DFT-r2SCAN gives rhombohedral Lu2BiSbO6 [R3, no. 146] a lowest optical phonon at the zone centre (negative if imaginary) of 41.40 cm⁻¹, a mean electronic relative permittivity of 4.024, a long-wavelength refractive index (mean over directions) of 2.006 and a birefringence (extraordinary less ordinary index) of -0.053.
DFT-HSE06 predicts that trigonal SrRuTeO6 [P312, no. 149] (10 GPa) has a lowest optical phonon at the zone centre (negative if imaginary) of 133.2 cm⁻¹.
DFT-r2SCAN predicts that InGaS2Se [Cm] (+1.5% biaxial strain in the (001) plane) has a lowest optical phonon at the zone centre (negative if imaginary) of 37.67 cm⁻¹.
DFT-HSE06 gives tetragonal Ba2Ga [I4/mcm, no. 140] a lowest optical phonon at the zone centre (negative if imaginary) of -96.34 cm⁻¹.
DFT-r2SCAN gives tetragonal ZrGaCd2 [I4/mmm, no. 139] (in the ZrGaTl2 lattice) a lowest optical phonon at the zone centre (negative if imaginary) of 60.59 cm⁻¹.
DFT-r2SCAN predicts that Na2TlPSe4 [I-42m] has a lowest optical phonon at the zone centre (negative if imaginary) of 24.37 cm⁻¹, a mean electronic relative permittivity of 5.255, a long-wavelength refractive index (mean over directions) of 2.292 and a birefringence (extraordinary less ordinary index) of 0.151.
DFT-HSE06 gives monoclinic Pb2ZrTiO6 (lead zirconate titanate 50/50) [Cm, no. 8] ((010) biaxial strain, ε = -3%) a lowest optical phonon at the zone centre (negative if imaginary) of 25.24 cm⁻¹.
PET-MAD-S 1.6 (machine-learned potential) gives WRu2Si [P4/mmm] a lowest optical phonon at the zone centre (negative if imaginary) of 118.3 cm⁻¹.
Experimentally, unstrained MgSiO3 (Pbca) has an electronic permittivity of 2.66 (along c, 60 K, polarised infrared reflectance). Experimentally, unstrained MgSiO3 (clinoenstatite) has a refractive index of 1.654 (at 589 nm, single listed index). DFT-r2SCAN predicts that magnesium metasilicate post-perovskite (+1% strain applied along the [010] axis) has a lowest optical phonon at the zone centre (negative if imaginary) of 198.1 cm⁻¹, a mean electronic relative permittivity of 3.186 and a long-wavelength refractive index (mean over directions) of 1.785.
DFT-PBEsol predicts that RaAlInTe4 [I222] (+1.2% uniaxial strain along [100]) has a lowest optical phonon at the zone centre (negative if imaginary) of 22.37 cm⁻¹.
DFT-HSE06 gives yuanjiangite (AuSn) (+1% strain along [11-20], no Poisson relaxation) a lowest optical phonon at the zone centre (negative if imaginary) of 47.99 cm⁻¹.
HISS gives BaPt2Zn2 [I4/mmm] (at 3 GPa) a lowest optical phonon at the zone centre (negative if imaginary) of 63.21 cm⁻¹.